Calculated properties

GGA-PBEsol gives the (100) face of intermetallic CaAg [Cmcm, orthorhombic] (t_film = 4.0 Å) a work function φ of 3.04 eV. GGA-PBEsol predicts that the (101̄0) face of ordered Sc₀.₅In₀.₅N [R3̄m, rhombohedral] (t_film = 4.7 Å) has a work function φ of 3.71 eV. GGA-PBEsol gives a (111) slab of rhodium metal (~11 Å thick, outermost Rh replaced by Au) a work function φ of 5.29 eV. LDA gives an isolated sheet of gray arsenic [R3̄m, rhombohedral] (3L) a work function φ of 4.65 eV. In the lab, As (R-3m) shows a work function of 4.79 eV (photoelectric). vdW-DF-cx gives the (110) face of L10 PtNi (t_film = 17.1 Å) a work function φ of 5.14 eV. PBE+D3(BJ) predicts that an isolated sheet of TaNb₂Se₆ (tantalum niobium selenide) [C2/m, monoclinic] (2L) has a work function φ of 5.09 eV. rev-vdW-DF2 gives a sheet of TiSnTaS6 [R3] (1 layer) (remark: doubtful) a work function φ of 5.86 eV. BLYP predicts that the (001) face of silicon-II (t_film = 4.0 Å) has a work function φ of 3.67 eV. Experiment gives Si (Fd-3m) a work function of 4.85 eV (single crystal, (001) face, 2x1 reconstructed clean surface). rev-vdW-DF2 gives a sheet of Sn2CuO3 [P4/nmm] (1 layer) a work function φ of 4.42 eV. GGA-PBE gives the (110) face of aluminum (t_film = 17.0 Å) a work function φ of 3.96 eV. In the lab, the (110) surface of Al (Fm-3m) shows a work function of 4.3 eV (fcc, (110) face, ultraviolet photoemission). GGA-PBEsol gives an isolated sheet of 1T-niobium disulphide (3L) a work function φ of 5.50 eV. GGA-PBEsol predicts that the (112̄0) face of ZrMoN₂ (zirconium molybdenum nitride) [P6̄m2, hexagonal] (t_film = 5.9 Å) has a work function φ of 3.78 eV.